{"compound": "intermetallic AlCu", "space_group": "R-3m", "method": "LDA", "volume [Å³ per atom]": 12.9, "experiment": "AlCu (C2/m): volume 14.03 Å³/atom (diffraction)"}
{"compound": "ordered SnS1.25Se0.75", "space_group": "R3m", "method": "r2SCAN", "volume [Å³ per atom]": 25.0}
{"compound": "yttrium scandium gallium nitride YSc2GaN4", "space_group": "P1", "method": "PBEsol", "volume [Å³ per atom]": 11.7}
{"compound": "ordered Hf0.75Zr0.25Al3", "space_group": "Amm2", "method": "r2SCAN", "volume [Å³ per atom]": 16.9}
{"compound": "GaAl2N2As", "space_group": "I-4m2", "method": "PET-OMat-S (machine-learned potential)", "volume [Å³ per atom]": 14.5}
{"compound": "orthorhombic PtGe", "method": "SevenNet-0 (machine-learned potential)", "volume [Å³ per atom]": 16.9, "experiment": "volume 16.14 Å³/atom (diffraction)"}
{"compound": "intermetallic SnPb3", "space_group": "Cm", "method": "SevenNet-l3i5 (machine-learned potential)", "volume [Å³ per atom]": 42.6}
{"compound": "ZnIn2S4", "space_group": "P63mc", "method": "r²SCAN+D3(BJ)", "volume [Å³ per atom]": 22.7, "experiment": "volume 22.63 Å³/atom (diffraction)"}